Calculated properties

The (201) surface of GaB15As8P8 [C2] was studied in DFT-r2SCAN, where its surface energy equals 1.6 J m-2.
Within DFT-r2SCAN, ZnTi2C MAX phase is found to have a mean atomic volume of 14 Å³/atom.
Within DFT-r2SCAN, trigonal Al2V3TiC2 [P3m1] is found to have a formation energy of -0.6 eV atom⁻¹.
triclinic Ti7ReC16O48 [P-1] was studied in DFT-r2SCAN, where its mass density equals 2.95 g cm⁻³, its decomposition energy (negative if stable) equals 62 meV atom⁻¹ and its cohesive energy equals 6.03 eV atom⁻¹.
parkerite-type Bi2Rh3S2 was studied in DFT-r2SCAN, where its K0 equals 70 GPa.
Within r2SCAN+rVV10, the (001) surface of BaSn3S4 [Pm] is found to have a surface energy of 0.6 J m-2.
W5Si3-type pentavanadium trisilicide was studied in DFT-r2SCAN, where its mean atomic volume equals 13 Å³/atom. Measurements on it find a volume of 13.21 Å³/atom (diffraction).
Within r2SCAN+rVV10, the (100) surface of RuO4 [P-43n] is found to have a surface energy of 0.2 J m-2.